With PBEsol, we obtain for ReVZr in #74 a D_calc of 11.01 g cm⁻³, an average nearest-neighbor distance of 2.742 angstrom, a lattice parameter along the a axis of 5.198 angstrom, a unit-cell parameter b of 5.202 angstrom, a lattice parameter c of 7.329 angstrom and an avg. NN distance at the Zr site (16 neighbors) of 3.079 angstrom.
With PBEsol, we obtain for AuLi2Ge in #216 (-0.8% uniaxial deformation along [001]) a D_calc of 8.126 g cm⁻³, an average nearest-neighbor distance of 2.660 angstrom, a shortest center-to-vertex distance in the Au coordination polyhedron of 2.660 angstrom, a longest Au bond length in the first coordination shell of 2.660 angstrom and a mean strain normal to the load axis of 0.331 %.
Calculations on Ta2NbGe3 in P-3m1 with r2SCAN yield a D_calc of 10.39 g cm⁻³, an average nearest-neighbor distance of 2.614 angstrom, a lattice parameter along the a axis of 3.700 angstrom, a lattice parameter c of 9.069 angstrom and an avg. NN distance at the Ge site (6 neighbors) of 2.617 angstrom.
Calculations on rutile vanadium(IV) oxide in #136 with r2SCAN yield a D_calc of 4.721 g cm⁻³, an average nearest-neighbor distance of 1.909 angstrom, a lattice parameter along the a axis of 4.540 angstrom, a lattice parameter c of 2.831 angstrom and an avg. NN distance at the V site (6 neighbors) of 1.916 angstrom. In experiments on it, the density is 4.65 g/cm³ (tetragonal, theoretical density) and a = 4.53, c = 2.869 Å (rutile, high-temperature tetragonal phase).
Calculations on PbGeO2 in #36 with rev-vdW-DF2 yield a D_calc of 7.825 g cm⁻³, an average nearest-neighbor distance of 1.996 angstrom, a lattice parameter along the a axis of 4.872 angstrom, a unit-cell parameter b of 5.041 angstrom, a lattice parameter c of 10.78 angstrom and an avg. NN distance at the Pb site (4 neighbors) of 2.461 angstrom.
Calculations on Co4MoTi in #166 with r2SCAN (remark: doubtful) yield a D_calc of 8.468 g cm⁻³, an average nearest-neighbor distance of 2.476 angstrom, a lattice parameter along the a axis of 4.712 angstrom, a lattice parameter c of 23.22 angstrom and an avg. NN distance at the Mo site (16 neighbors) of 2.796 angstrom.
With rev-vdW-DF2, we obtain for SrO (strontium monoxide) in #129 a D_calc of 5.164 g cm⁻³, an average nearest-neighbor distance of 2.452 angstrom, a lattice parameter along the a axis of 4.429 angstrom, a lattice parameter c of 3.396 angstrom and an avg. NN distance at the Sr site (4 neighbors) of 2.452 angstrom. Experiment gives SrO (Fm-3m) a density of 5.04 g/cm³.
With rev-vdW-DF2, we obtain for GeSn2S3Se3 in #156 a D_calc of 5.035 g cm⁻³, an average nearest-neighbor distance of 2.614 angstrom, a lattice parameter along the a axis of 3.697 angstrom, a lattice parameter c of 17.92 angstrom and an avg. NN distance at the Ge site (6 neighbors) of 2.610 angstrom.
With LDA, we obtain for ZnCr6GeC2 in #123 a D_calc of 7.327 g cm⁻³, an average nearest-neighbor distance of 2.036 angstrom, a lattice parameter along the a axis of 3.772 angstrom, a lattice parameter c of 7.551 angstrom and an avg. NN distance at the Cr site (2 neighbors) of 1.887 angstrom.
With PBEsol, we obtain for InKSe2 in #122 a D_calc of 4.079 g cm⁻³, an average nearest-neighbor distance of 2.746 angstrom, a lattice parameter along the a axis of 7.505 angstrom, a lattice parameter c of 9.016 angstrom and an avg. NN distance at the K site (4 neighbors) of 3.235 angstrom.
With r2SCAN, we obtain for Cu2ZnSnSe4 (copper zinc tin selenide) in #38 a D_calc of 5.618 g cm⁻³ and an average nearest-neighbor distance of 2.425 angstrom. When Cu2ZnSnSe4 (tetragonal, I-4) is measured, the density is 5.689 g/cm³.
With PBE+D3(BJ), we obtain for AsSe (arsenic monoselenide) in #164 a D_calc of 5.820 g cm⁻³, an average nearest-neighbor distance of 2.639 angstrom, a lattice parameter along the a axis of 3.780 angstrom, a lattice parameter c of 21.29 angstrom and an avg. NN distance at the As site (6 neighbors) of 2.758 angstrom. In experiments on AsSe (monoclinic, P21/c), the density is 4.811 g/cm³.
With PBEsol, we obtain for zircon-type LuPO4 in I41/amd a D_calc of 6.679 g cm⁻³, an average nearest-neighbor distance of 1.660 angstrom, a lattice parameter along the a axis of 6.743 angstrom, a lattice parameter c of 5.904 angstrom and an avg. NN distance at the P site (4 neighbors) of 1.547 angstrom. In the lab, it shows a density of 6.53 g/cm³ and a = 6.783, c = 5.947 Å (diffraction).
With LDA, we obtain for Ge7C in #146 a D_calc of 6.075 g cm⁻³, an average nearest-neighbor distance of 2.166 angstrom, a lattice parameter along the a axis of 9.125 angstrom, a lattice parameter c of 5.918 angstrom and an avg. NN distance at the C site (4 neighbors) of 2.038 angstrom.
Calculations on AlB2-type scandium diboride with PBEsol yield a D_calc of 3.749 g cm⁻³, an average nearest-neighbor distance of 2.039 angstrom, a lattice parameter along the a axis of 3.126 angstrom, a lattice parameter c of 3.484 angstrom and an avg. NN distance at the Sc site (12 neighbors) of 2.508 angstrom. Experimentally, ScB2 (P6/mmm) has a density of 3.67 g/cm³ (AlB2 type, 298 K) and a = 3.146, c = 3.517 Å (AlB2 type).
Calculations on Sn3As4 in #176 with PBE yield a D_calc of 4.620 g cm⁻³, an average nearest-neighbor distance of 2.677 angstrom, a lattice parameter along the a axis of 11.21 angstrom, a lattice parameter c of 4.330 angstrom and an avg. NN distance at the As site (3 neighbors) of 2.690 angstrom.